First-principles data

## SrCuN [No. 62]
r²SCAN results
formation energy from the elements: -0.55 eV atom⁻¹

## ordered Ta0.5Nb0.5N [No. 187]
r²SCAN results
magnetization M: 0.00 Bohr magnetons per atom

## Th2SiTe2 [R-3m]
HSE06+D3 results
computed energy band gap: 0.00 eV

## (001)-oriented Ti5O4 surface [No. 87]
r²SCAN results
surface formation energy: 1.37 J m⁻²

## Cs5La12Ga18Ge10 [Pmm2]
r²SCAN+rVV10 results
average volume per atom: 29.6 Å^3/atom

## (001)-oriented RaRhAl4 surface [No. 51]
GGA-PBEsol results
WF: 2.08 eV

## (102)-oriented PdSn surface [No. 62]
r²SCAN results
surface formation energy: 1.06 J m⁻²

## Ag15Mg8GaSi8Se32 [No. 81]
HSEsol results
magnetization M: 0.00 Bohr magnetons per atom

## Ca7Cu8NiO16 [No. 25]
HSE06 results
magnetization M: 0.06 Bohr magnetons per atom

## kesterite Cu2ZnGeS4 [I-4]
HSE06 results
magnetization M: 0.00 Bohr magnetons per atom

## Ti5Si4 [Pnma], interstitial O
r²SCAN results
binding energy Eb of one inserted O atom: 2.89 eV
volume occupied by a single inserted O atom: 6.0 Å3
change in total cell magnetisation on addition of one oxygen atom: 0.00 Bohr magnetons

## ordered Ga0.25Al0.75N [No. 31], Li interstitial defect
a hydrogen-like model (on r²SCAN's band mass) results
remark: a hydrogen-like estimate
donor energy level below the bottom of the conduction band: 0.06 eV
trap depth of the deepest defect level, relative to the nearest band edge: 0.06 eV

## NiPt2 [No. 164]
GGA-PBEsol results
magnetization M: 0.45 Bohr magnetons per atom

## Nb2Sb3S4 [No. 11]
r²SCAN+D4 results
formation energy from the elements: -0.80 eV atom⁻¹

## TiWSiO4(PO4)2 [No. 2]
r²SCAN+U+rVV10 results
computed energy band gap: 3.11 eV

## B3 beryllium telluride
HSE06 results
computed Eg^dir: 4.49 eV
computed band gap including spin-orbit coupling: 2.40 eV
observed: smallest direct gap 4.1 eV (298 K), band gap 2.8 eV (zinc blende, 300 K, indirect, optical reflection)

## cubic BaZrO3 [Pm-3m]
HSE06 results
formation energy from the elements: -3.42 eV atom⁻¹
observed: formation enthalpy -1780 kJ/mol (298 K, Barin's thermochemical tables)

## BiAs3O6 [P-1], Ge on As's site
derived from HSE06, and from the study of a defect (r²SCAN+rVV10, against HSE06's band edges) results
energy separation between the dopant's acceptor level and the closer band edge: 1.88 eV

## NaW2O5(AsO4) [P212121]
r²SCAN results
B0: 49 GPa

## BaPbSeBrF [No. 129]
evGW0 results
computed energy band gap: 2.01 eV

## BaAcS2 [No. 166]
r²SCAN results
computed energy band gap: 0.00 eV

## Th3ZrNi4 [No. 25]
r²SCAN results
rms group velocity of electrons at the Fermi energy: 3.48 10⁵ m/s
ωp (E ∥ a): 3.87 eV
b-axis plasma energy ħω_p: 3.15 eV
plasma frequency for light polarized along c: 2.61 eV

## ScZr3C4 [No. 221]
r²SCAN results
formation energy from the elements: -0.85 eV atom⁻¹

## CaSc7In8Te16 [No. 2]
r²SCAN+rVV10 results
average volume per atom: 30.2 Å^3/atom